DFT results

InScO3 [#160] | GGA-PBEsol | hole mass (harmonic mean over directions) 0.689 m_e | shear modulus (Hill average) 57.76 GPa | Young's modulus (Hill average) 155.2 GPa | elastic constant C11 265.7 GPa | elastic constant C12 177.8 GPa
Ba2Si3Ge [C222] | SevenNet-0 (machine-learned potential) | volume 26.9 Å³/atom
In6AsSb5 [Pm] | GGA-PBEsol | formation energy -0.09 eV/atom
MgCdHgSe3 [#156] | DFT-LDA | mean electron effective mass 0.04 m_e
body-centered cubic K | DFT-LDA | volume 58.5 Å³/atom; vs lab value: volume = 75.62 Å³/atom (diffraction)
B1 InN | SevenNet-l3i5 (machine-learned potential) (remark: without LO-TO splitting) | highest zone-center phonon frequency 263 cm-1; vs lab value: InN (F-43m): highest zone-centre phonon = 457 cm⁻¹ (film, Raman scattering)
EuSiN2 [#156] | SevenNet-l3i5 (machine-learned potential) | elastic constant C11 143.6 GPa | elastic constant C12 66.69 GPa | elastic constant C13 33.77 GPa | elastic constant C33 159.6 GPa | elastic constant C44 -18.78 GPa
RuNi2Ge6 [#164], at the lattice parameters of RuNi2Si6 | GGA-PBE | density of states within about 0.2 eV of the Fermi level 0.339 states/eV per atom
anti-CdI2-type Ta2C | GGA-PBEsol | lattice constant a 3.098 Å | lattice constant c 4.924 Å | density 15.17 g/cm³ | mean distance to the nearest neighbour 2.180 Å | shortest distance from Ta to its first shell of neighbours 2.180 Å | longest distance from Ta to its first shell of neighbours 2.180 Å; vs lab value: a = 3.104, c = 4.941 Å (Mo2C type, pseudohexagonal), density = 15.1 g/cm³ (298 K)
Tb2Fe2Zn3Sb [#63] | GGA-PBE (remark: 4f levels left out) | calculated gap between filled and empty bands at the mesh's k-points, which can be wider than the band gap (0 if under 0.1 eV) 0.00 eV
CsLi6BiO6 [#166] | MACE-MPA-0 (machine-learned potential) | bulk modulus 86 GPa
YLuH6O6 [#174] | MACE-MPA-0 (machine-learned potential) | lowest optical phonon at the zone centre (negative if imaginary) 32.19 cm⁻¹
PtPdNiSi [#26] | PET-OMat-S (machine-learned potential) | formation energy -0.36 eV/atom
wurtzite CdO | DFT-LDA | lowest optical phonon at the zone centre (negative if imaginary) 52.12 cm⁻¹
GeSc2Se2Te2 [#166] | rVV10 | volume 28.3 Å³/atom
HfNbC2 [#123], +4.5% (001) biaxial strain | GGA-PBEsol | lowest optical phonon at the zone centre (negative if imaginary) 162.6 cm⁻¹
PbHgS2 [#160] | DFT-LDA | volume 28.8 Å³/atom
ordered Hg0.5Zn0.5Se [#156] | GGA-PBE (remark: doubtful) | shear modulus (Hill average) 13.19 GPa | Young's modulus (Hill average) 36.46 GPa | elastic constant C11 65.93 GPa | elastic constant C12 44.83 GPa | elastic constant C13 38.37 GPa | elastic constant C33 89.47 GPa
CdSnSiGeO7 [#1], +1.2% strain applied along the [010] axis | r2SCAN meta-GGA | calculated smallest direct gap 3.195 eV
ordered Sn0.125Ge0.875 [#215] | GGA-PBEsol | lowest optical phonon at the zone centre (negative if imaginary) 59.40 cm⁻¹
L12 Pd3Au [#221] | r2SCAN meta-GGA | lowest optical phonon at the zone centre (negative if imaginary) 120.3 cm⁻¹
rhombohedral LaAlO3, ε_biax = +2% in the (0001) plane, all other strains zero | GGA-PBEsol | mean distance to the nearest neighbour 2.042 Å | shortest distance from Al to its first shell of neighbours 1.929 Å | longest distance from Al to its first shell of neighbours 1.929 Å
WMo3N4 [P-3m1], -2.25% uniaxial strain along [0001] | r2SCAN meta-GGA | mean transverse strain 0.610 %
Ru2Co2Cu3Al7 [#99] | PET-OMat-S (machine-learned potential) | volume 12.9 Å³/atom